[SevenNet-l3i5 (machine-learned potential)] Pb2TiO3F2 [P4/nmm] (remark: without LO-TO splitting): highest zone-center phonon frequency = 803 cm⁻¹
[EAM (force field)] Fe2AgMg3 [P4/mmm] (remark: without LO-TO splitting): highest zone-center phonon frequency = 324 cm⁻¹
[LDA] CuIn2PSe2 [I-4m2] (remark: without LO-TO splitting): highest zone-center phonon frequency = 320 cm⁻¹
[MACE-MPA-0 (machine-learned potential)] Ta2MoFe [Fm-3m] (remark: without LO-TO splitting): highest zone-center phonon frequency = 263 cm⁻¹
[MACE-MPA-0 (machine-learned potential)] Cd6SSe4Te [P3m1] (remark: without LO-TO splitting): highest zone-center phonon frequency = 245 cm⁻¹
[PBEsol] Ti2InAl [P4/mmm] (remark: without LO-TO splitting): highest zone-center phonon frequency = 326 cm⁻¹
[r2SCAN+rVV10] FeAu5Ag2 [I4/mmm] (remark: without LO-TO splitting): highest zone-center phonon frequency = 169 cm⁻¹
[Stillinger-Weber (force field)] Hg3SeTe2 [I-4m2], external pressure of 2 GPa (remark: without LO-TO splitting): highest zone-center phonon frequency = 211 cm⁻¹
[HSE06+D3] C16H8Br2N2O2 [P21/c] (remark: without LO-TO splitting): highest zone-center phonon frequency = 3509 cm⁻¹ [experimental value: highest zone-centre phonon = 3283 cm⁻¹ (powder, infrared absorption in KBr)]
[PET-OMat-S (machine-learned potential)] Ta5Fe4Cu [P4/mmm] (remark: without LO-TO splitting): highest zone-center phonon frequency = 191 cm⁻¹
[PET-OMat-S (machine-learned potential)] InGa2NSb2 [Cm] (remark: without LO-TO splitting): highest zone-center phonon frequency = 519 cm⁻¹
[PET-OMat-S (machine-learned potential)] Ca2NiSi3 [P-62m] (remark: without LO-TO splitting): highest zone-center phonon frequency = 435 cm⁻¹
[SevenNet-0 (machine-learned potential)] MgMn2C [R3m] (remark: without LO-TO splitting): highest zone-center phonon frequency = 586 cm⁻¹
[SevenNet-0+D3(BJ) (machine-learned potential)] C10H15N3S8 [P1] (remark: without LO-TO splitting): highest zone-center phonon frequency = 3153 cm⁻¹
[PET-OMat-S (machine-learned potential)] BeZn6Se7 [R3m] (remark: without LO-TO splitting): highest zone-center phonon frequency = 512 cm⁻¹
[MACE-MPA-0+D3(BJ) (machine-learned potential)] Zn4SSe2Te [P-4m2] (remark: without LO-TO splitting): highest zone-center phonon frequency = 289 cm⁻¹